{"compound": "Rh2Cu7", "space_group": "P-31m", "method": "HSE06", "V/N [Å³ per atom]": 12.4}
{"compound": "ordered Rb₀.₅K₀.₅CO", "space_group": "Cmcm", "system": "-3% strain applied along the [010] axis", "method": "r²SCAN", "V/N [Å³ per atom]": 17.1}
{"compound": "Ru₃CoPtNi", "space_group": "P4mm", "method": "PBEsol", "formation enthalpy [eV atom⁻¹]": 0.15}
{"compound": "Ti₃V₃MoNi", "space_group": "R-3", "method": "PBEsol", "C33 [GPa]": 196.2, "C44 [GPa]": 44.66, "νH": 0.408, "longitudinal sound speed in the polycrystalline material [km/s]": 5.715, "S-wave velocity of the polycrystalline material [km/s]": 2.257, "elastic-constant Debye temperature TD [K]": 315.2}
{"compound": "BiTlSeTe", "space_group": "P-6m2", "method": "PBEsol", "lowest optical phonon frequency at Γ (imaginary shown as negative) [cm⁻¹]": 26.94}
{"compound": "Nb₂Co₈NiTa", "space_group": "P3m1", "method": "SevenNet-0 (machine-learned potential)", "compression modulus [GPa]": 217}
{"compound": "La₂SbO₂", "space_group": "I4/mmm", "method": "PBEsol", "theoretical band gap Eg [eV]": 0.00, "experiment": "La2SbO2 (anti-ThCr2Si2 type tetragonal, I4/mmm): band gap = 0.17 eV (film, optical absorption)"}
{"compound": "BaTa7O9", "space_group": "P4/mmm", "method": "HSE06", "theoretical band gap Eg [eV]": 0.00}
{"compound": "MgPb2ZnS4", "space_group": "I-4", "method": "PBEsol", "remark": "doubtful: the cell's symmetry or starting geometry may have kept it from a lower structure", "V/N [Å³ per atom]": 26.5}
{"compound": "PdLi₈", "space_group": "I4/mmm", "method": "r²SCAN", "D_calc [g cm⁻³]": 1.722}
{"compound": "InCuO", "space_group": "R-3m", "method": "MACE-MPA-0 (machine-learned potential)", "remark": "doubtful: it relaxed to a cell whose proportions differ from the given one's by over 8%", "lowest optical phonon frequency at Γ (imaginary shown as negative) [cm⁻¹]": -66.96}
{"compound": "Sr3V2O8", "space_group": "R-3m", "system": "+1.5% biaxial strain in the (0001) plane", "method": "HSE06", "length of lattice vector a [Å]": 5.727, "unit cell dimension c [Å]": 19.87, "D_calc [g cm⁻³]": 4.348, "average nearest-neighbor distance [Å]": 1.878, "shortest bond length from Sr to its first coordination sphere [Å]": 2.407, "longest center-to-vertex distance in the Sr coordination polyhedron [Å]": 2.934, "experiment": "unstrained Sr3V2O8 (R-3m): a = 5.619, c = 20.105 Å (powder, 295 K, combined X-ray and neutron Rietveld refinement)"}